Measurements on Rh2CoSn (I4/mmm) find a saturation moment per atom of 0.61 μB. Calculations on Rh2CoSn (I4/mmm) with N12 yield a magnetic moment per atom of 0.49 μB per atom.
Calculations on Fe substituting for Rh in Rh2CuGe (Fm-3m) (1 in 16) with DFT (PBEsol) (remark: doubtful) yield an electronic density of states near the Fermi level (within about 0.4 eV) of 0.491 states/eV per atom.
Calculations on HfTa2MoC3 (Cm) with DFT (PBEsol) yield a volume per atom of 12.1 Å3/atom.
With hybrid DFT (HSE06), we obtain for the orthorhombic As2Ga3In2Sb3 (010) surface (Imm2) (8.6 Å thin film) a theoretical smallest direct gap of 0.953 eV.
Calculations on a hafnium substitutional on tantalum (Hf_Ta) in tetragonal NbTaW6 (P4/mmm) (1 out of 4) with DFT (r2SCAN) yield an energy of substitution of 0.52 eV.
With MACE-MPA-0 (machine-learned potential), we obtain for a neutral strontium-site vacancy (V_Sr) in tetragonal Cu3O4Sr (P4/mmm) (relative to the pure elements, supercell of 32 atoms) a ΔEf of 5.52 eV.
Calculations on Cd substituting for In in Ti2InN (P63/mmc) (1 in 8) with DFT-LDA yield an electronic density of states near the Fermi level (within about 0.4 eV) of 0.525 states/eV per atom.
Calculations on the orthorhombic In3Ir (010) surface (Pnma) (8.3 Å thin film) with hybrid DFT (HSE06) (remark: doubtful) yield a work function Φ of 3.74 eV.
Calculations on an aluminum substitutional on nickel (Al_Ni) in tetragonal B2NiRu2 (P4/mbm) (1 out of 8) with DFT (r2SCAN) yield an energy of substitution of -0.38 eV.
Calculations on the orthorhombic AgBa (010) surface (Pnma) (4.9 Å thin film) with DFT (PBEsol) yield a specific surface energy of 0.50 J/m2.
With rVV10, we obtain for the tetragonal Ir2Si2U (100) surface (P4/nmm) (4.1 Å thin film) (remark: not the ground state) a work function Φ of 3.73 eV.
Calculations on a two-dimensional crystal of monoclinic MoReSe6Ta (Cm) (2 ML) with BEEF-vdW yield an EA of 4.46 eV.
With DFT (PBEsol), we obtain for the rhombohedral Cd4STe4Zn (11-20) surface (R3m) (4.4 Å thin film) an IP of 5.48 eV.
Calculations on tetragonal AlV3 (P4/mmm) with DFT (PBEsol) yield an electronic density of states near the Fermi level (within about 0.4 eV) of 0.867 states/eV per atom.
With DFT (r2SCAN), we obtain for the (001) surface of K2UO4 (I4/mmm) (13.2 Å film) a specific surface energy of 0.23 J/m2.
Calculations on an indium substitutional on silver (In_Ag) (14-fold site) in tetragonal Ag3Ca2Sc (P4/mmm) (1 out of 12) with DFT (PBEsol) yield an energy of substitution of -0.25 eV.